Computed values

When monoclinic TaNiF₆ in C2/m is calculated with rev-vdW-DF2, the net magnetization is 0.12 μ_B/atom.

We ran MVS on Co2AuSn in P4/mmm (-2% biaxial strain in the (100) plane) and found that its net magnetization is 0.60 μ_B/atom.

When rhombohedral WCr₄C₄N in R-3m is calculated with DFT (PBEsol), the net magnetization is 0.43 μ_B/atom.

When trigonal FeCs₂F₆ in P-3m1 (spins alternating (10-10) planes) is calculated with DFT (LDA), the net magnetization is 0.11 μ_B/atom.

We ran DFT (r2SCAN) on hexagonal Al₃PtTi₂ in P6₃/mmc (+3% biaxial strain in the (0001) plane, other dimensions held) (remark: doubtful) and found that its net magnetization is 0.48 μ_B/atom.

When trigonal VPtHfS₆ in P312 is calculated with PBEsol+SOC, the net magnetization is 0.11 μ_B/atom.

When monoclinic FeRuP₂ in P2₁/m is calculated with PBEsol+SOC, the net magnetization is 0.06 μ_B/atom.

When trigonal FeRbO₆I in P312 (at 5 GPa) is calculated with rMGGAC, the net magnetization is 0.22 μ_B/atom.

When tetragonal Ni₅Fe₂Cr in I4/mmm (-2% biaxial strain in the (001) plane) is calculated with DFT (PBEsol) (remark: doubtful), the net magnetization is 0.65 μ_B/atom.

We ran HISS on rhombohedral AlTi₃Mn₂S₈ in R-3m and found that its net magnetization is 0.50 μ_B/atom.

When tetragonal SnMnSr in P4/nmm is calculated with DFT (PBEsol), the net magnetization is 0.00 μ_B/atom.

When CrPt7 in Fm-3m is calculated with OFR2, the net magnetization is 0.46 μ_B/atom.

When orthorhombic Ni₂MgO₅ in Cmcm (spins alternating (110) planes) is calculated with hybrid DFT (HSE06), the net magnetization is 0.02 μ_B/atom.

We ran PBEsol+U on orthorhombic Rb₂FeO₄ (rubidium ferrate) in Cmcm (spins alternating (001) planes) and found that its net magnetization is 0.00 μ_B/atom.

We ran optB88-vdW on VFePdNi in P2/m (on the lattice of MnFePdNi) and found that its net magnetization is 0.58 μ_B/atom.

When rhombohedral FeTlCl₆ in R-3 (spins up-up-down) is calculated with DFT (r2SCAN), the net magnetization is 0.21 μ_B/atom.

When FeAu in R-3m (spins alternating (10-11) planes) is calculated with DFT (PBEsol), the net magnetization is 0.00 μ_B/atom.

We ran DFT (r2SCAN) on rhombohedral C₆H₁₈Cr₂N₁₂ in R-3 (+1.6% uniaxial strain along [1-100], other dimensions held) and found that its net magnetization is 0.16 μ_B/atom.

We ran TM on Ti2NbTe4 in C2/m and found that its net magnetization is 0.32 μ_B/atom.

When cubic HgNi₇ in Fm-3m is calculated with DFT (PBEsol) (remark: doubtful), the net magnetization is 0.39 μ_B/atom.

We ran DFT (r2SCAN) on CrC in Fm-3m (-3% biaxial strain in the (001) plane) and found that its net magnetization is 0.91 μ_B/atom.

We ran HISS on monoclinic Co₃Pt₂Mn in C2/m (+1.5% uniaxial strain along [010]) and found that its net magnetization is 1.84 μ_B/atom.

When tetragonal Ni₃Pt₄Cr in I4/mmm (-1.2% uniaxial strain along [001]) is calculated with DFT (PBEsol), the net magnetization is 0.46 μ_B/atom.

We ran DFT (r2SCAN) on trigonal Al₂Fe₃Ge in P-3m1 (on the lattice of Fe3Al2Si) (remark: doubtful: the cells may be in different spin or electronic states, so their differences needn't come from the stated change) and found that its net magnetization is 0.17 μ_B/atom.

We ran DFT (PBEsol) on CrCl3 in Pm-3m and found that its net magnetization is 0.75 μ_B/atom. In experiments on CrCl3 (R-3), the saturation moment per atom is 0.72 μB (in a saturating field, magnetometry).

When VNbO4 in P21/m (+4.5% shear strain between [001] and [100]) is calculated with hybrid DFT (HSE06), the net magnetization is 0.33 μ_B/atom.

We ran PBEsol+SOC on tetragonal PuNTe in P4/nmm (+1% biaxial strain in the (001) plane) and found that its net magnetization is 1.02 μ_B/atom.

When tetragonal FeW₂B₂ in P4/mbm is calculated with DFT (PBEsol), the net magnetization is 0.33 μ_B/atom.

We ran TASK on rhombohedral FeKSe₃ in R-3m and found that its net magnetization is 0.00 μ_B/atom.

When trigonal NiPb₂F₆ in P-3m1 is calculated with MN15, the net magnetization is 0.22 μ_B/atom.

When rhombohedral MoCaF₆ in R-3m (on the lattice of SrMoF6) is calculated with DFT (PBEsol), the net magnetization is 0.25 μ_B/atom.

When monoclinic FeMn₅Pt₆ in C2/m (on the lattice of Ni6Mn5Fe) is calculated with DFT (r2SCAN) (remark: doubtful: it relaxed to a cell whose proportions differ from the given one's by over 8%), the net magnetization is 1.98 μ_B/atom.